crystal	symmetry	system	theory	remark	result	measured
Ge3Si3N8	Pm, monoclinic	O_N (site 7 of 8), 1 out of 16	MACE-MPA-0+D3(BJ) (machine-learned potential)	-	ΔE_sub -1.8 eV	-
ferroelectric LiNbO3	R3c	(11-20) surface, 10.3 Å film	WC	-	IP 6.9 eV	-
TiHf3S8	P2/m, monoclinic	-	PET-OMat-S+D3(BJ) (machine-learned potential)	-	E_form -1.6 eV atom⁻¹	-
MoSeTe	R3m, rhombohedral	-	SevenNet-0+D3(BJ) (machine-learned potential)	-	volume 22 A^3/atom	-
PtPdSTe	Pmm2, orthorhombic	-	PET-OMat-S (machine-learned potential)	-	E_form -0.3 eV atom⁻¹	-
CaCsBrCl2	P4/mmm, tetragonal	-	DFT-LDA	-	volume 31 A^3/atom	-
Y3ScSi6N8O6	Cm	-	DFT-LDA	doubtful: it includes the strain energy of another functional's geometry	E_form -2.6 eV atom⁻¹	-
MgCdZn2O4	Pm	-	MS2	doubtful: it includes the strain energy of another functional's geometry	E_form -1.6 eV atom⁻¹	-
wurtzite aluminium nitride	P63mc, hexagonal	S_N, 1 out of 18	DFT-LDA	-	unit-cell parameter a 3.125 angstrom; lattice parameter c 5.051 angstrom; mean distance between the dopant and its 4 nearest neighbours 2.244 angstrom; atomic volume change ΔΩ/Ω0 3.961 %	-
fcc cobalt metal	-	-	DFT-LDA	-	density of electronic states g(E) within roughly 0.2 eV on either side of the Fermi level 1.231 states/eV per atom; average Fermi velocity 3.522 10⁵ m/s; spin polarization near EF -72.09 %; largest atomic spin magnetic moment 1.621 μ_B	Co (cubic close-packed (fcc), nanocrystalline, Fm-3m): ordered moment = 1.8 μB (film, 21.6 nm, for Co, 300 K, SQUID magnetometry)
zirconium orthogermanate (ZrGeO4)	Cmmm, orthorhombic	-	MACE-MPA-0 (machine-learned potential)	-	volume 12 A^3/atom	ZrGeO4 (I41/a): volume = 10.41 Å³/atom (diffraction)
Y3ScAl2N6	C2	-	PET-OMat-S (machine-learned potential)	doubtful: the cell and its end members may not have kept one structure	energy relative to the composition-weighted average of Sc2AlN3 and Y2AlN3 in their Immm forms 18.86 meV per atom	-
Zr3HfC2Si2	Pm, monoclinic	-	DFT (PBE)	-	density of electronic states g(E) within roughly 0.4 eV on either side of the Fermi level 0.296 states/eV per atom	-
WPt2	Immm	neutral W vacancy, 27-atom cell	r2SCAN+SOC	-	density of electronic states g(E) within roughly 0.4 eV on either side of the Fermi level 0.568 states/eV per atom	-
LaCoCuSi2	I-4m2	Zn substituting for Co, 1 in 5	DFT (PBEsol)	-	unit-cell parameter a 4.091 angstrom; lattice parameter c 9.755 angstrom; mean distance between the dopant and its 4 nearest neighbours 2.495 angstrom; atomic volume change ΔΩ/Ω0 1.155 %	-
IrCoAl2	P4/mmm	Ga substituting for Al, 12.5% Ga	DFT (PBEsol)	-	density of electronic states g(E) within roughly 0.4 eV on either side of the Fermi level 0.321 states/eV per atom; spin polarization near EF 11.17 %; total magnetic moment per cell 0.889 μ_B; largest atomic spin magnetic moment 0.282 μ_B	-
Zn2MgS2Se	I-4m2, tetragonal	-	HSE06@PBE	-	calculated band gap 2.9 eV	-
tungsten(IV) telluride (WTe2)	-	In_W in a sheet, 1 out of 12	DFT (PBE)	-	total magnetic moment per cell 1 μ_B; largest atomic spin magnetic moment 0.094 μ_B	-
TiN	I4/mmm	S substituting for N, under +0.75% of biaxial strain in the (001) plane, 1 in 16	DFT (PBEsol)	-	ΔE_sub 2.9 eV	-
WTaN2(1 0 0) slab	Pmn21, orthorhombic	7.6 Å slab	r2SCAN meta-GGA	-	work function 3.7 eV	-
AlInN2	P3m1, trigonal	V_N^0 (site 4 of 6), vs. pure elements, 36 atoms/cell	DFT (PBE)	-	formation energy 0.9 eV	-
silicon(IV) oxide (SiO2)	-	(100) surface slab, roughly 13 Å in thickness, outermost O sites occupied by S	DFT (PBE)	-	calculated band gap 0.7 eV	-
ZnCd2MgS4(11-20) slab	P3m1, trigonal	10.0 Å slab	DFT (PBEsol)	-	surface energy σ 0.4 J m-2	-
Zn2SeTe	P3m1, trigonal	-	PBE0	-	calculated band gap 2.2 eV	ZnSe0.5Te0.5 (alloy, F-43m): band gap = 2.12 eV